Simulation summary

GeSi3 in P2/m by r²SCAN+SOC -> volume 20.7 Å³ per atom
Pt9Al2In in P-3m1 by PET-OMat-S (machine-learned potential) -> volume 15.6 Å³ per atom
SrRhGa in No. 129 by DFT (r2SCAN) -> volume 23.9 Å³ per atom
BaAg2Al in No. 166 by AM05 -> volume 26.1 Å³ per atom
laitakarite (Bi4Se3), -4.5% axial strain in the [1-100] direction by rVV10 -> volume 31.5 Å³ per atom [experiment: unstrained Bi4Se3 (R-3m): volume 30.08 Å³/atom (diffraction)]
Mg5Ni in No. 123 by DFT (r2SCAN) -> volume 19.3 Å³ per atom
Al5AsSb4 in No. 160 by DFT (r2SCAN) -> volume 28.1 Å³ per atom
BaSnO3 in No. 167 by DFT (r2SCAN) -> volume 14.1 Å³ per atom [experiment: BaSnO3 (Pm-3m): volume 13.87 Å³/atom (diffraction)]
MgIr2ZnGa2 in No. 164 by DFT (LDA) -> volume 14.0 Å³ per atom
YTi5Al4 in P4/mmm by DFT (r2SCAN) -> volume 17.5 Å³ per atom
Nb2Mn in No. 140 by DFT-PBEsol -> volume 15.5 Å³ per atom
SnSi3 in No. 166, ε_biax = -3% in the (0001) plane by DFT (r2SCAN) -> volume 22.5 Å³ per atom
Zr3N4 in C2/m by SevenNet-l3i5 (machine-learned potential) -> volume 13.9 Å³ per atom [experiment: Zr3N4 (I-43d): volume 10.94 Å³/atom (diffraction)]
Sn3Se4Te2 in No. 156 by HSE06+D3(BJ) -> volume 26.4 Å³ per atom
Mg2Pt in I4/mcm by DFT-PBEsol -> volume 18.7 Å³ per atom
HfSn2GeO8 in No. 35 by PET-OMAD-S (machine-learned potential) -> volume 11.5 Å³ per atom
AuCuGa2Te2Se2 in No. 5 by hybrid DFT (HSE06) -> volume 25.9 Å³ per atom
InSc3N2As2 in P3m1 by hybrid DFT (HSE06) -> volume 20.5 Å³ per atom
Mg2Al3GaO8 in Cm by hybrid DFT (HSE06) -> volume 8.7 Å³ per atom
CsRb2LiF4 in No. 44 by hybrid DFT (HSE06) -> volume 20.8 Å³ per atom
Si11C in P3m1 by DFT-PBEsol -> volume 18.4 Å³ per atom
KNa2Au3SbP in R3m by SCAN -> volume 24.4 Å³ per atom
NiAs-type PtBi in No. 194 by PET-OMat-S (machine-learned potential) -> volume 23.8 Å³ per atom [experiment: volume 22.13 Å³/atom (diffraction)]
ZnScGaSe2STe in No. 1 by DFT-PBEsol -> volume 26.4 Å³ per atom
gamma-P3N5 in Imm2, at 4 GPa by DFT (r2SCAN) -> volume 9.0 Å³ per atom [experiment: P3N5 (Imm2) at ambient pressure: volume 9.25 Å³/atom (diffraction)]
InAl3As4 in No. 25 by PET-OMAD-S+D3(BJ) (machine-learned potential) -> volume 23.4 Å³ per atom
CaZn3SeTe3 in No. 160, ε_biax = +0.8% in the (0001) plane by DFT (LDA) -> volume 29.2 Å³ per atom
Ti3Hf in No. 38 by DFT-PBEsol (remark: doubtful: it relaxed to a cell whose proportions differ from the given one's by over 8%) -> volume 18.0 Å³ per atom
Cs2HfSe3 in No. 63 by DFT-PBEsol -> volume 35.9 Å³ per atom
Ga2AsBi in I-42d by DFT (LDA) -> volume 26.1 Å³ per atom
PbZn4SeTe4 in No. 139 by HISS -> volume 24.6 Å³ per atom
VRh in No. 65 by SevenNet-l3i5 (machine-learned potential) -> volume 13.8 Å³ per atom [experiment: VRh (P4/mmm): volume 13.58 Å³/atom (diffraction)]